* monoclinic Sn2Ge7Si7 (Pm), aluminum at the tin position (next to 3 Ge and 1 Si), 1/4 substitution: r2SCAN+rVV10 calculated HOMO-LUMO gap 0.000 eV
* orthorhombic AlIn2NP2(010) slab (Imm2), film thickness 3.9 Å: r2SCAN electron affinity (EA) 3.74 eV
* Ni3Al (P63/mmc), neutral Al vacancy, 24-atom cell: r2SCAN N(E) within ~0.4 eV of EF 0.774 states/eV per atom, spin polarization near EF -54.51 %, net μ_spin per cell 6.756 μ_B, maximum local spin moment 0.477 μ_B
* rhombohedral TiCdO3: r2SCAN calculated band-gap energy 3.48 eV; vs experiment: TiCdO3 (R-3): band gap = 3.98 eV (film, 125.07 nm, UV-Vis transmission)
* CrRh3 (P-6m2), (11-20) surface, 5.3 Å film: r2SCAN N(E) within ~0.2 eV of EF 1.463 states/eV per atom
* L11 PtCu (R-3m), Ag substituting for Pt, 1 in 16: HSE06 ΔE_sub 0.85 eV
* rhombohedral NiPdF6 (R-3): MACE-MPA-0 (machine-learned potential) volume per atom 12.8 Å^3/atom
* monoclinic Li3Cs2Br5(010) slab (C2/m), film thickness 8.7 Å: MACE-MPA-0 (machine-learned potential) γ_surf 0.14 J/m^2
* Ag2HgGeTe2S2 (C2): HSE06 (remark: doubtful: it includes the strain energy of another functional's geometry) E_mix (ref. Ag2HgGeTe4 and Ag2HgGeS4, both I-4) 27.75 meV atom⁻¹
* trigonal Ac2NOCl (P3m1), neutral nitrogen vacancy, 30-atom supercell, referenced to the pure elements: GAM (remark: doubtful: it includes the strain energy of another functional's geometry) energy of formation 2.75 eV
* tetragonal CrTa8(110) slab (I4/mmm), film thickness 6.9 Å: r2SCAN nearest-neighbor distance averaged over all atoms 2.730 Å, separation of the film's two opposite outermost atomic planes 4.536 Å, minimum nearest-neighbour distance 2.623 Å
* hexagonal Ni6ScP4 (P-6m2), neutral antisite scandium on the nickel sublattice (4-fold site), 33-atom supercell, referenced to the pure elements: r2SCAN energy of formation 0.91 eV
* hexagonal GaAgV4C2 (P-6m2): HSE06 N(E) within ~0.2 eV of EF 0.390 states/eV per atom
* chi-Co3W, manganese at the tungsten position, 1/6 substitution: PBEsol N(E) within ~0.4 eV of EF 1.021 states/eV per atom, spin polarization near EF 14.10 %, net μ_spin per cell 5.935 μ_B, maximum local spin moment 1.790 μ_B
* monoclinic VTa4HfC4 (P2/m), boron at the carbon position (next to 2 Hf, 3 Ta and 1 V), 1/16 substitution: HSE06 ΔE_sub 0.57 eV
* orthorhombic Li2O(010) slab (Pnma), film thickness 6.2 Å: HSE12s electron affinity (EA) 1.00 eV
* LiEuPSe4 (Ama2), As substituting for P, 25% As: HSE06 N(E) within ~0.4 eV of EF 0.004 states/eV per atom, net μ_spin per cell 28 μ_B, maximum local spin moment 6.961 μ_B
* SnLa2O, (001) film, film thickness ~9 Å, plane indexed on the ordered lattice: r2SCAN+SOC (remark: doubtful) E_vac − EF 3.23 eV
* rhombohedral YCaSeS (R3m): TM (remark: doubtful: it includes the strain energy of another functional's geometry) enthalpy of formation -2.09 eV per atom
* cubic SnZrBa2O6 (Fm-3m): HSE06 calculated maximum bandgap in the neighbourhood of the Fermi energy 5.869 eV, calculated HOMO-LUMO gap 5.869 eV; vs experiment: BaZr0.5Sn0.5O3 (alloy, Pm-3m): band gap = 4.2 eV (UV-vis diffuse reflectance at room temperature)
* trigonal CoMgK2H6 (P-3), neutral hydrogen self-interstitial, 30-atom supercell, referenced to the pure elements: HSE06 (remark: doubtful: it includes the strain energy of another functional's geometry) energy of formation -0.63 eV
* rhombohedral CrTi3N4 (R-3m), neutral antisite titanium on the chromium sublattice, 32 atoms/cell: HSEsol net μ_spin per cell 5.679 μ_B, maximum local spin moment 2.350 μ_B
* tetragonal Cd5SSe4(100) slab (I-4), film thickness 14.3 Å: PBEsol calculated Eg (direct) 0.651 eV
* orthorhombic ZnHg3CdTe5 (Imm2): HLE16 electron effective mass 0.05 m_e
* Sc2TeS (R3m), neutral S-on-Te antisite, 28-atom cell, from the pure elements: SevenNet-l3i5 (machine-learned potential) energy of formation -0.78 eV
* monoclinic Ge2VF8 (C2/m), neutral fluorine vacancy (next to 1 Ge and 1 V), 33 atoms/cell: rVV10 net μ_spin per cell 4 μ_B, maximum local spin moment 1.097 μ_B
* orthorhombic Ni4TiZr2Ge4 (Immm): r2SCAN N(E) within ~0.4 eV of EF 0.444 states/eV per atom, E_mix (ref. Zr3Ni4Ge4 and Ti3Ni4Ge4, both Immm) 15.57 meV atom⁻¹
* rhombohedral Hf6O (R-3), neutral hydrogen in an interstitial position, 28 atoms/cell: vdW-DF-cx N(E) within ~0.4 eV of EF 0.623 states/eV per atom
* rhombohedral AlScY2O6(11-20) slab (R-3), film thickness 8.2 Å: r2SCAN electron affinity (EA) 2.11 eV
* rhombohedral Ga2InB2P5(11-20) slab (R3m), film thickness 5.4 Å: r2SCAN (remark: doubtful: the cells may differ in a second way, such as a distortion that only some of them made, so their differences needn't come from the stated change) γ_surf 0.53 J/m^2
* monoclinic Si2S3Se (Cm): PBEsol+D3(BJ) (remark: doubtful: it relaxed to a cell whose proportions differ from the given one's by over 8%) calculated maximum bandgap in the neighbourhood of the Fermi energy 2.064 eV, calculated HOMO-LUMO gap 2.064 eV
* hexagonal Al3CoNb2(10-10) slab (P63/mmc), film thickness 13.3 Å: PBEsol γ_surf 2.18 J/m^2